{"formula": "indium(III) arsenide (InAs)", "sg": "I4/m", "xc": "HISS", "calculated band gap [eV]": 0.00, "measured": "InAs (F-43m): band gap = 0.35 eV (bulk)"}
{"formula": "CsZnTlF4", "sg": "I4mm", "case": "under uniaxial strain of +1% in the [001] direction", "xc": "HISS+SOC", "calculated band gap [eV]": 5.77}
{"formula": "IrAg2Cu3", "sg": "P2/m", "xc": "SevenNet-l3i5 (machine-learned potential)", "volume [Å³/atom]": 14.4}
{"formula": "SrNi2Al", "sg": "R-3m", "xc": "DFT (PBEsol)", "phonon-limited resistivity at 300 K [μΩ cm]": 12.2}
{"formula": "ScInAl2N4", "sg": "C2/m", "case": "biaxially strained by -0.8% in the (100) plane", "xc": "PET-OMat-S (machine-learned potential)", "volume [Å³/atom]": 10.2}
{"formula": "BeZn3SeTe3", "sg": "Amm2", "xc": "DFT (PBEsol)", "remark": "doubtful", "static permittivity": 10.6}
{"formula": "Hg2SSe", "sg": "I-42d", "xc": "DFT (LDA)", "volume [Å³/atom]": 26.5}
{"formula": "K2HfBr6", "sg": "C2/m", "xc": "DD-RSH-CAM+SOC", "calculated band gap [eV]": 5.96}
{"formula": "Zn2LaS3", "sg": "P-3m1", "xc": "PET-OMat-S (machine-learned potential)", "remark": "doubtful: it relaxed to a cell whose proportions differ from the given one's by over 8%", "volume [Å³/atom]": 21.3}
{"formula": "MgMoPt6", "sg": "P4/mmm", "xc": "PET-OMAD-S (machine-learned potential)", "elastic constant C44 [GPa]": 115.7, "Poisson's ratio (Hill average)": 0.314, "longitudinal speed of sound in a polycrystal [km/s]": 4.481, "transverse speed of sound in a polycrystal [km/s]": 2.333, "elastic Debye temperature [K]": 315.5}
{"formula": "SnGeSe4", "sg": "C2", "case": "under uniaxial strain of -2% in the [100] direction", "xc": "DFT (PBEsol)", "volume [Å³/atom]": 28.3}
{"formula": "Ba2AuAs", "sg": "R3m", "xc": "PET-OMAD-S (machine-learned potential)", "energy of formation [eV/atom]": -0.82}
{"formula": "InGaAl2Sb4", "sg": "P-42m", "xc": "DFT (LDA)", "transverse speed of sound in a polycrystal [km/s]": 2.383, "elastic Debye temperature [K]": 254.7}
{"formula": "CsNaTa2O6", "sg": "Fm-3m", "xc": "MACE-MPA-0+D3(BJ) (machine-learned potential)", "longitudinal speed of sound in a polycrystal [km/s]": 6.588, "transverse speed of sound in a polycrystal [km/s]": 3.839, "elastic Debye temperature [K]": 535.3}
{"formula": "CrB-type vanadium monoboride", "sg": "Cmcm", "xc": "DFT (PBEsol)", "remark": "without LO-TO splitting", "top optical phonon [cm-1]": 798}
{"formula": "α′-Ag3In", "sg": "Pm-3m", "xc": "SevenNet-0 (machine-learned potential)", "volume [Å³/atom]": 19.0, "measured": "volume = 17.79 Å³/atom (diffraction)"}
{"formula": "Pb4CdS5", "sg": "I4/m", "xc": "DFT (r2SCAN)", "volume [Å³/atom]": 25.5}
{"formula": "Zn5Se4Te", "sg": "R3m", "xc": "Stillinger-Weber (force field)", "elastic constant C44 [GPa]": 24.50, "Poisson's ratio (Hill average)": 0.315, "longitudinal speed of sound in a polycrystal [km/s]": 4.675, "transverse speed of sound in a polycrystal [km/s]": 2.430, "elastic Debye temperature [K]": 280.6}
{"formula": "Al5PBi2Sb2", "sg": "R3m", "xc": "GAM", "remark": "without LO-TO splitting", "top optical phonon [cm-1]": 399}
{"formula": "CaCo2SiP", "sg": "Fmm2", "xc": "hybrid DFT (HSE06)", "density of states within about 0.4 eV of the Fermi level [states/eV per atom]": 0.241}
{"formula": "Mg4ZnS2Te2Se", "sg": "Cm", "xc": "BEEF-vdW", "hole mass (harmonic mean over directions) [m_e]": 0.692, "energy of mixing from Mg4ZnS2Se3 and Mg4ZnS2Te3 in the Imm2 structure [meV/atom]": -1.466}
{"formula": "nickel cyanamide (NiCN2)", "sg": "P-6m2", "case": "at p = 16 GPa", "xc": "LDA+U", "net moment [μB/atom]": 0.00}
{"formula": "Pb2Zn3CdO6", "sg": "C2", "xc": "HISS+SOC", "calculated smallest direct gap [eV]": 2.802, "hole mass (harmonic mean over directions) [m_e]": 0.697}
{"formula": "GaBAs2", "sg": "P3m1", "xc": "DFT (PBEsol)", "volume [Å³/atom]": 17.9}
{"formula": "BaCa5Sr3Mg3", "sg": "Cmm2", "xc": "PET-MAD-S 1.6 (machine-learned potential)", "bulk modulus [GPa]": 16}
{"formula": "Mg2Hg4Se5S", "sg": "Cm", "case": "biaxially strained by +1.5% in the (100) plane", "xc": "DFT (LDA)", "remark": "doubtful: the gap is so narrow that the bands may be crossed or inverted", "calculated smallest direct gap [eV]": 0.023}
{"formula": "TiRhZn", "sg": "P-3m1", "xc": "DFT (r2SCAN)", "lattice constant a [Å]": 4.360, "lattice constant c [Å]": 5.253, "density [g/cm³]": 8.299, "mean distance to the nearest neighbour [Å]": 2.589}
{"formula": "BaCaAgBi", "sg": "F-43m", "xc": "TM", "volume [Å³/atom]": 31.5}
{"formula": "HfO2", "sg": "P42/nmc", "case": "+1% uniaxial strain along [110]", "xc": "DFT (PBEsol)", "long-wavelength refractive index (mean over directions)": 2.277, "measured": "unstrained HfO2 (phase not stated): refractive index = 1.95 (infrared)"}
{"formula": "InGa2Zn", "sg": "R-3m", "xc": "mBEEF", "remark": "doubtful: the cell isn't fully relaxed", "volume [Å³/atom]": 19.6}
{"formula": "Be4SiGe", "sg": "R-3m", "xc": "LAK", "density of states within about 0.2 eV of the Fermi level [states/eV per atom]": 0.106}
{"formula": "Lu2C3N6", "sg": "R32", "case": "biaxially strained by +1.5% in the (10-10) plane", "xc": "DFT (PBEsol)", "static permittivity": 9.2}